[PBE] TiHfGe2 (space group Amm2): density of states N(E) averaged over approximately EF ± 0.4 eV = 0.534 states/eV per atom
[r²SCAN] LiInO (space group P4/mmm): density of states N(E) averaged over approximately EF ± 0.4 eV = 0.138 states/eV per atom
[rev-vdW-DF2] PtSn3Se8 (space group C2/m), two-dimensional crystal, 2-layer-thick film: EA = 5.18 eV
[PBE+D3(BJ)] La2TeI2 (space group R-3m): formation energy from the elements = -1.70 eV per atom
[GFN1-xTB (tight binding)] Ti5C2N3 (space group R-3m): shear modulus (VRH average) = 116.6 GPa, VRH-averaged elastic modulus E = 302.5 GPa, C11 = 409.6 GPa, C12 = 170.3 GPa, C13 = 167.3 GPa, C33 = 412.1 GPa; vs experiment: Ti5C2N3 (alloy, Fm-3m): Young's modulus = 459 GPa (298 K, sound velocity); TiC0.40N0.60 (rocksalt (B1), Fm-3m): shear modulus = 200 GPa (ceramic, 300 K, surface Brillouin scattering)
[PBE] (110) OsMnVZr surface (space group F-43m), t_film = 6.6 Å (remark: doubtful): density of states N(E) averaged over approximately EF ± 0.2 eV = 1.328 states/eV per atom
[PBE] TiHfPb2O6 (space group I4/m): atomic volume = 13.2 Å³/atom
[vdW-DF-cx] PbCl2-type tin(II) chloride, Sb dopant on a Sn site (SbSn), 1 in every 8 substituted: total spin moment ms of the cell = 1 μ_B, highest spin magnetic moment among all atomic sites = 0.672 μ_B